Simulation summary

Ti₃Cu₄Si₂(101̄0) surface (#189), 15.7 Å thick
functional: vdW-DF3-opt2
workfunction: 3.93 eV

Pd₃In(0001) surface (#194), 15.9 Å thick
functional: rev-vdW-DF2
workfunction: 5.06 eV

4H(a)-tantalum diselenide, ultrathin sheet, 4-layer stack
functional: DFT-LDA
remark: doubtful: the cells may differ in a second way, such as a distortion that only some of them made, so their differences needn't come from the stated change
workfunction: 5.83 eV
experimental value: TaSe2 (P63/mmc): work function = 5.5 eV (film, 4 layers, in-situ ultraviolet photoemission)

CaMgGa₃(100) surface (#119), 8.5 Å thick
functional: r2SCAN-L
workfunction: 3.68 eV

BaCa (P4/nmm), (110) surface, 9.9 Å film
functional: DFT (PBEsol)
workfunction: 2.54 eV

Ba₃Sr₂Ca(100) surface (#65), 6.6 Å thick
functional: r2SCAN meta-GGA
workfunction: 2.33 eV

Y₃NiSn₅(101̄0) surface (#189), 6.6 Å thick
functional: DFT-LDA
workfunction: 3.43 eV

NiAuSn₆(101̄0) surface (#148), 9.2 Å thick
functional: HSE06 hybrid DFT
workfunction: 4.08 eV

Cu₃In(0001) surface (#194), 8.6 Å thick
functional: PBEsol+D3(BJ)
workfunction: 4.64 eV

CrIr(101) surface (#123), 4.3 Å thick
functional: WC
workfunction: 5.10 eV

B2 BeCu(110) surface, 3.8 Å thick
functional: HSE06 hybrid DFT
workfunction: 4.72 eV

V₃Cr₅(110) surface (#123), 10.1 Å thick
functional: r2SCAN meta-GGA
workfunction: 4.83 eV

Sc5As4Se (Immm), (010) surface, 5.4 Å film
functional: DFT (PBEsol)
remark: doubtful
workfunction: 3.78 eV

Ti₂RuNiGe₂(100) surface (#31), 7.6 Å thick
functional: r2SCAN meta-GGA
workfunction: 4.47 eV

inverse trirutile WV₂O₆(001) surface, 8.6 Å thick
functional: r2SCAN meta-GGA
workfunction: 3.88 eV

Sc₄ZrZn(110) surface (#123), 4.5 Å thick
functional: HSE06 hybrid DFT
workfunction: 3.00 eV

Sc₅Ru₄Rh(110) surface (#123), 9.0 Å thick
functional: r2SCAN meta-GGA
workfunction: 4.01 eV

Co₃PtPd₂, (100) thin film, thickness: approx. 11 Å, indexing: ordered cell, substitution: Ni for outermost Pd
functional: r2SCAN meta-GGA
workfunction: 4.49 eV

AuAg₅(101̄0) surface (#189), 17.1 Å thick
functional: DFT (PBEsol)
workfunction: 4.31 eV

CaLa4Zn5 (P4/mmm), (110) surface, 10.4 Å film
functional: DFT (PBEsol)
workfunction: 2.96 eV

SrLaAgIn, (110) film, about 8 Å thick, with Zn for the outermost In
functional: DFT (PBEsol)
workfunction: 2.87 eV

ScAu₃(001) surface (#59), 10.0 Å thick
functional: HSE06 hybrid DFT
workfunction: 4.38 eV

ruthenium monoboride (RuB) (#109), (110) surface plane, 9.0 Å thick
functional: r2SCAN meta-GGA
workfunction: 4.23 eV

AgCuSn(110) surface (#216), 10.7 Å thick
functional: HSE06 hybrid DFT
workfunction: 4.44 eV

Ti₃Ni₃Ge₂Si(101̄0) surface (#189), 10.7 Å thick
functional: DFT (PBEsol)
workfunction: 3.80 eV

K2NaCdF6 (I4/m), (100) surface, 6.0 Å film
functional: DFT (PBEsol)
workfunction: 7.59 eV

Y₂ScZr₃N₆(010) surface (#12), 4.9 Å thick
functional: HSE06 hybrid DFT
workfunction: 2.55 eV

Ag4SnSe5, (001) film, about 8 Å thick, with Zr for the outermost Sn
functional: r2SCAN meta-GGA
workfunction: 5.38 eV

Ba₂NbO₄(001) surface (#139), 19.8 Å thick
functional: optPBE-vdW
workfunction: 2.44 eV

RuPdGa₂(110) surface (#225), 8.5 Å thick
functional: r2SCAN meta-GGA
workfunction: 4.82 eV

BaMg₂AuSi(100) surface (#107), 6.8 Å thick
functional: rMS-RPBEl
workfunction: 3.31 eV

In₃SnBi(110) surface (#12), 8.3 Å thick
functional: TASK
workfunction: 3.70 eV